Calculated properties

With vdW-DF, we obtain for CuAgGeO3 (Pmm2) (remark: doubtful) a density of states within about 0.4 eV of the Fermi level of 0.218 states/eV per atom.
Calculations on NbTiCP (R3m, rhombohedral) with DFT-r2SCAN yield a density of states within about 0.2 eV of the Fermi level of 0.354 states/eV per atom and a mean Fermi velocity of 3.538 10⁵ m/s.
With DFT-PBEsol, we obtain for TaCrO4 (I41md, tetragonal) (biaxial ε∥ = +0.8%, (110) plane) a hole mass (harmonic mean over directions) of 1.843 m_e, a largest spin moment on one atom of 2.751 μB, an energy relative to the unstrained cell of 1.122 meV/atom and a mean in-plane stress, positive in tension of 2.279 GPa.
With PET-OMAD-S (machine-learned potential), we obtain for AlAg2Ru2As (P4mm, tetragonal) a formation energy of 0.03 eV per atom.
Calculations on NiRuGe4 (R-3m, rhombohedral) (ε_[11-20] = +1%, uniaxial) with DFT-PBE yield a density of states within about 0.2 eV of the Fermi level of 0.478 states/eV per atom, an energy relative to the unstrained cell of 0.295 meV/atom and a uniaxial stress, positive in tension of 0.516 GPa.
With AM05, we obtain for γ-CuTi a volume of 13.7 Å³ per atom. In the lab, it shows a volume of 14.22 Å³/atom (diffraction).
With SevenNet-l3i5 (machine-learned potential), we obtain for Fe2CaSrO6 (P4/mmm, tetragonal) (biaxial ε∥ = +3%, (100) plane) a volume of 12.1 Å³ per atom.
Calculations on hcp Pt (P63/mmc) with MACE-MPA-0 (machine-learned potential) (remark: without LO-TO splitting) yield a highest zone-center phonon of 155 cm⁻¹.
Calculations on CuLiO2 (Cmcm, orthorhombic) with DFT-PBE (remark: doubtful: it includes the strain energy of another functional's geometry) yield an energy relative to the C2/m structure of 45.88 meV/atom.
Calculations on Cd3TeS2 (Cmc21) (+3.6% uniaxial strain along [100], other dimensions held) with DFT (LDA) yield an energy relative to the unstrained cell of 8.548 meV/atom and a uniaxial stress, positive in tension of 2.747 GPa.
Calculations on In5AuS8 (F-43m, cubic) with DFT-PBEsol yield a volume of 22.5 Å³ per atom.
With DFT (LDA), we obtain for Ga4NAsSb2 (R3m, rhombohedral) a volume of 22.0 Å³ per atom.